[vdW-DF3-opt2] C₅H₁₄ClN₃ (space group P2₁/c): volume = 8.5 Å³ per atom [measured: volume 8.96 Å³/atom (143 K, diffraction)]
[PET-OMat-S (machine-learned potential)] Br2 Li4 O1 (space group I4/mmm), biaxially strained by +1% in the (110) plane: volume = 15.6 Å³ per atom
[PET-OMAD-S+D3(BJ) (machine-learned potential)] Be1 Cu2 Ge1 Se4 (space group I4̄): volume = 19.2 Å³ per atom
[HSE12s] O5 Ti4 (space group I4/m), biaxially strained by +2% in the (001) plane: volume = 10.1 Å³ per atom
[GFN1-xTB (tight binding)] ordered Hf₀.₂₅Ti₀.₇₅V₂N (space group I4mm): volume = 11.0 Å³ per atom
[PBEsol] Sr2CaIrS6 (space group P21/c): volume = 21.8 Å³ per atom
[HSE06] Ag1 Au1 Pd2 Sn4 (space group P3̄m1): volume = 21.4 Å³ per atom
[PBEsol+D3] Ga2Al2P3Sb (space group Cm): volume = 22.0 Å³ per atom
[r²SCAN+D3(BJ)] C8H9NOS (space group P-1), at 3 GPa: volume = 8.3 Å³ per atom [measured: C8H9NOS (P-1) at ambient pressure: volume 10.35 Å³/atom (223 K, diffraction)]
[r2SCAN] Co6 Mo1 Ti1 (space group P6̄m2): volume = 11.1 Å³ per atom
[AM05] Co1 Fe3 Ni1 Pt1 (space group P4mm): volume = 11.7 Å³ per atom
[HSE06] In1 Sr1 (space group R3̄m), CuPt-type input structure: volume = 37.0 Å³ per atom